{"compound": "RuIn₃", "space_group": "P4₂/mnm", "method": "r²SCAN", "ratio of bulk to shear moduli (K/G)": 1.76, "P-wave velocity VP [km/s]": 4.49, "transverse elastic wave velocity vt [km/s]": 2.55, "average sound velocity [km/s]": 2.84, "TD [K]": 299, "theoretical minimum κL [W/m·K]": 0.67, "measured": "Debye temperature = 258 K (single crystal, calorimetric, specific heat)"}
{"compound": "RbB₃O₅ (rubidium triborate)", "space_group": "P2₁2₁2₁", "method": "r²SCAN", "ratio of bulk to shear moduli (K/G)": 1.33, "P-wave velocity VP [km/s]": 4.42, "transverse elastic wave velocity vt [km/s]": 2.71, "average sound velocity [km/s]": 2.99, "TD [K]": 381, "theoretical minimum κL [W/m·K]": 1.0}
{"compound": "Sr3Ru(CN)3", "space_group": "P63/m", "method": "r²SCAN", "ratio of bulk to shear moduli (K/G)": 3.83, "P-wave velocity VP [km/s]": 4.61, "transverse elastic wave velocity vt [km/s]": 2.03, "average sound velocity [km/s]": 2.29, "TD [K]": 257, "theoretical minimum κL [W/m·K]": 0.69}
{"compound": "Sc₅AgIn₄", "space_group": "P4/mmm", "method": "r²SCAN", "remark": "metallic, and in good metals electrons carry most of the heat", "ratio of bulk to shear moduli (K/G)": 2.25, "P-wave velocity VP [km/s]": 4.42, "transverse elastic wave velocity vt [km/s]": 2.34, "average sound velocity [km/s]": 2.61, "TD [K]": 278, "theoretical minimum κL [W/m·K]": 0.65}
{"compound": "C12H14CoF2N2O8", "space_group": "C2/m", "method": "r2SCAN+rVV10", "ratio of bulk to shear moduli (K/G)": 2.96, "P-wave velocity VP [km/s]": 4.20, "transverse elastic wave velocity vt [km/s]": 2.03, "average sound velocity [km/s]": 2.28, "TD [K]": 325, "theoretical minimum κL [W/m·K]": 1.1}
{"compound": "ZnNiTe3O8", "space_group": "C2", "method": "r2SCAN+U", "ratio of bulk to shear moduli (K/G)": 1.86, "P-wave velocity VP [km/s]": 4.12, "transverse elastic wave velocity vt [km/s]": 2.31, "average sound velocity [km/s]": 2.57, "TD [K]": 314, "theoretical minimum κL [W/m·K]": 0.82}
{"compound": "Zr₄Rh₂N", "space_group": "Fd3̄m", "method": "r²SCAN", "remark": "metallic, and in good metals electrons carry most of the heat", "ratio of bulk to shear moduli (K/G)": 2.66, "P-wave velocity VP [km/s]": 5.68, "transverse elastic wave velocity vt [km/s]": 2.84, "average sound velocity [km/s]": 3.19, "TD [K]": 369, "theoretical minimum κL [W/m·K]": 0.96}
{"compound": "Sr₂Zn₄InGa₃", "space_group": "P4̄m2", "method": "r²SCAN", "remark": "metallic, and in good metals electrons carry most of the heat", "ratio of bulk to shear moduli (K/G)": 1.57, "P-wave velocity VP [km/s]": 4.19, "transverse elastic wave velocity vt [km/s]": 2.46, "average sound velocity [km/s]": 2.73, "TD [K]": 295, "theoretical minimum κL [W/m·K]": 0.67}
{"compound": "Mg₄PdGa₂", "space_group": "Cmmm", "method": "r²SCAN", "remark": "metallic, and in good metals electrons carry most of the heat", "ratio of bulk to shear moduli (K/G)": 1.48, "P-wave velocity VP [km/s]": 5.30, "transverse elastic wave velocity vt [km/s]": 3.16, "average sound velocity [km/s]": 3.49, "TD [K]": 391, "theoretical minimum κL [W/m·K]": 0.91}
{"compound": "Zr₂CoPt₃Si₄", "space_group": "P4̄m2", "method": "r²SCAN", "remark": "metallic, and in good metals electrons carry most of the heat", "ratio of bulk to shear moduli (K/G)": 2.02, "P-wave velocity VP [km/s]": 5.51, "transverse elastic wave velocity vt [km/s]": 3.01, "average sound velocity [km/s]": 3.36, "TD [K]": 401, "theoretical minimum κL [W/m·K]": 1.0}
{"compound": "TiNb2Ga4", "space_group": "I4/mmm", "method": "r²SCAN", "remark": "metallic, and in good metals electrons carry most of the heat", "ratio of bulk to shear moduli (K/G)": 1.73, "P-wave velocity VP [km/s]": 5.80, "transverse elastic wave velocity vt [km/s]": 3.31, "average sound velocity [km/s]": 3.68, "TD [K]": 429, "theoretical minimum κL [W/m·K]": 1.1}
{"compound": "Mg₄Pd₂Ag", "space_group": "R3̄m", "method": "r²SCAN", "remark": "metallic, and in good metals electrons carry most of the heat", "ratio of bulk to shear moduli (K/G)": 2.58, "P-wave velocity VP [km/s]": 4.52, "transverse elastic wave velocity vt [km/s]": 2.28, "average sound velocity [km/s]": 2.56, "TD [K]": 290, "theoretical minimum κL [W/m·K]": 0.73}
{"compound": "zircon-type scandium vanadate", "space_group": "I4₁/amd", "method": "r²SCAN", "ratio of bulk to shear moduli (K/G)": 3.49, "P-wave velocity VP [km/s]": 7.76, "transverse elastic wave velocity vt [km/s]": 3.54, "average sound velocity [km/s]": 3.99, "TD [K]": 522, "theoretical minimum κL [W/m·K]": 1.6}
{"compound": "V₄Ir₅Al", "space_group": "P4/mmm", "method": "r²SCAN", "remark": "metallic, and in good metals electrons carry most of the heat", "ratio of bulk to shear moduli (K/G)": 1.86, "P-wave velocity VP [km/s]": 5.65, "transverse elastic wave velocity vt [km/s]": 3.16, "average sound velocity [km/s]": 3.52, "TD [K]": 438, "theoretical minimum κL [W/m·K]": 1.2}
{"compound": "Ca₂AgGa₃Al₄", "space_group": "P4̄m2", "method": "r²SCAN", "remark": "metallic, and in good metals electrons carry most of the heat", "ratio of bulk to shear moduli (K/G)": 1.81, "P-wave velocity VP [km/s]": 5.26, "transverse elastic wave velocity vt [km/s]": 2.97, "average sound velocity [km/s]": 3.30, "TD [K]": 362, "theoretical minimum κL [W/m·K]": 0.85}
{"compound": "Cs2AgYBr6", "space_group": "Fm-3m", "method": "r2SCAN+rVV10", "ratio of bulk to shear moduli (K/G)": 2.53, "P-wave velocity VP [km/s]": 3.06, "transverse elastic wave velocity vt [km/s]": 1.56, "average sound velocity [km/s]": 1.75, "TD [K]": 159, "theoretical minimum κL [W/m·K]": 0.32}
{"compound": "Ba₃Ti₂MoO₉", "space_group": "C2/m", "method": "r2SCAN+U", "ratio of bulk to shear moduli (K/G)": 1.67, "P-wave velocity VP [km/s]": 7.06, "transverse elastic wave velocity vt [km/s]": 4.07, "average sound velocity [km/s]": 4.52, "TD [K]": 572, "theoretical minimum κL [W/m·K]": 1.5}
{"compound": "Sr₃In₂Ga₄", "space_group": "C2/m", "method": "r²SCAN", "remark": "metallic, and in good metals electrons carry most of the heat", "ratio of bulk to shear moduli (K/G)": 1.40, "P-wave velocity VP [km/s]": 4.04, "transverse elastic wave velocity vt [km/s]": 2.45, "average sound velocity [km/s]": 2.70, "TD [K]": 265, "theoretical minimum κL [W/m·K]": 0.54}
{"compound": "Ta₂SnB", "space_group": "P6₃/mmc", "method": "r²SCAN", "remark": "metallic, and in good metals electrons carry most of the heat", "ratio of bulk to shear moduli (K/G)": 2.24, "P-wave velocity VP [km/s]": 4.69, "transverse elastic wave velocity vt [km/s]": 2.48, "average sound velocity [km/s]": 2.78, "TD [K]": 327, "theoretical minimum κL [W/m·K]": 0.84}
{"compound": "Hf2TaPd", "space_group": "P4/mmm", "method": "r²SCAN", "remark": "metallic, and in good metals electrons carry most of the heat", "ratio of bulk to shear moduli (K/G)": 3.35, "P-wave velocity VP [km/s]": 3.91, "transverse elastic wave velocity vt [km/s]": 1.81, "average sound velocity [km/s]": 2.03, "TD [K]": 227, "theoretical minimum κL [W/m·K]": 0.59}
{"compound": "La₄MgAg₃", "space_group": "Pmmm", "method": "r²SCAN", "remark": "metallic, and in good metals electrons carry most of the heat", "ratio of bulk to shear moduli (K/G)": 2.83, "P-wave velocity VP [km/s]": 3.29, "transverse elastic wave velocity vt [km/s]": 1.61, "average sound velocity [km/s]": 1.81, "TD [K]": 176, "theoretical minimum κL [W/m·K]": 0.39}
{"compound": "SrCo₄Ge₆", "space_group": "I4̄2m", "method": "r²SCAN", "remark": "metallic, and in good metals electrons carry most of the heat", "ratio of bulk to shear moduli (K/G)": 2.01, "P-wave velocity VP [km/s]": 5.37, "transverse elastic wave velocity vt [km/s]": 2.94, "average sound velocity [km/s]": 3.27, "TD [K]": 391, "theoretical minimum κL [W/m·K]": 1.0}
{"compound": "double perovskite Ba₂LuSbO₆", "method": "r²SCAN", "ratio of bulk to shear moduli (K/G)": 1.58, "P-wave velocity VP [km/s]": 6.02, "transverse elastic wave velocity vt [km/s]": 3.53, "average sound velocity [km/s]": 3.91, "TD [K]": 476, "theoretical minimum κL [W/m·K]": 1.2}
{"compound": "SrRh3Sn2", "space_group": "P6/mmm", "method": "r²SCAN", "remark": "metallic, and in good metals electrons carry most of the heat", "ratio of bulk to shear moduli (K/G)": 1.84, "P-wave velocity VP [km/s]": 4.91, "transverse elastic wave velocity vt [km/s]": 2.76, "average sound velocity [km/s]": 3.07, "TD [K]": 335, "theoretical minimum κL [W/m·K]": 0.78}
{"compound": "Cu₉Zn₂Ga", "space_group": "P4/mmm", "method": "r²SCAN", "remark": "metallic, and in good metals electrons carry most of the heat", "ratio of bulk to shear moduli (K/G)": 3.25, "P-wave velocity VP [km/s]": 4.85, "transverse elastic wave velocity vt [km/s]": 2.26, "average sound velocity [km/s]": 2.55, "TD [K]": 332, "theoretical minimum κL [W/m·K]": 1.0}
{"compound": "Sr₅Sb₄", "space_group": "Cmce", "method": "r2SCAN+rVV10", "ratio of bulk to shear moduli (K/G)": 1.84, "P-wave velocity VP [km/s]": 3.61, "transverse elastic wave velocity vt [km/s]": 2.03, "average sound velocity [km/s]": 2.25, "TD [K]": 205, "theoretical minimum κL [W/m·K]": 0.40}
{"compound": "Sr₇Zr(BO₃)₆", "space_group": "R3̄", "method": "r²SCAN", "ratio of bulk to shear moduli (K/G)": 1.15, "P-wave velocity VP [km/s]": 4.80, "transverse elastic wave velocity vt [km/s]": 3.05, "average sound velocity [km/s]": 3.35, "TD [K]": 421, "theoretical minimum κL [W/m·K]": 1.1}
{"compound": "Ag₃CrO₄Cl", "space_group": "P4/nmm", "method": "r²SCAN", "ratio of bulk to shear moduli (K/G)": 7.44, "P-wave velocity VP [km/s]": 3.77, "transverse elastic wave velocity vt [km/s]": 1.27, "average sound velocity [km/s]": 1.45, "TD [K]": 172, "theoretical minimum κL [W/m·K]": 0.56}
{"compound": "V4WMo5", "space_group": "P4/mmm", "method": "r²SCAN", "remark": "metallic, and in good metals electrons carry most of the heat", "ratio of bulk to shear moduli (K/G)": 3.08, "P-wave velocity VP [km/s]": 6.02, "transverse elastic wave velocity vt [km/s]": 2.86, "average sound velocity [km/s]": 3.22, "TD [K]": 392, "theoretical minimum κL [W/m·K]": 1.1}
{"compound": "MgZn₂Se₃", "space_group": "Cc", "method": "r²SCAN", "ratio of bulk to shear moduli (K/G)": 2.42, "P-wave velocity VP [km/s]": 4.50, "transverse elastic wave velocity vt [km/s]": 2.32, "average sound velocity [km/s]": 2.60, "TD [K]": 269, "theoretical minimum κL [W/m·K]": 0.61}
{"compound": "B2 CaCd", "space_group": "Pm-3m", "method": "r²SCAN", "remark": "metallic, and in good metals electrons carry most of the heat", "ratio of bulk to shear moduli (K/G)": 1.74, "P-wave velocity VP [km/s]": 3.68, "transverse elastic wave velocity vt [km/s]": 2.10, "average sound velocity [km/s]": 2.33, "TD [K]": 229, "theoretical minimum κL [W/m·K]": 0.48}
{"compound": "LaMg₂In", "space_group": "F4̄3m", "method": "r²SCAN", "remark": "metallic, and in good metals electrons carry most of the heat", "ratio of bulk to shear moduli (K/G)": 2.30, "P-wave velocity VP [km/s]": 3.86, "transverse elastic wave velocity vt [km/s]": 2.02, "average sound velocity [km/s]": 2.26, "TD [K]": 227, "theoretical minimum κL [W/m·K]": 0.50}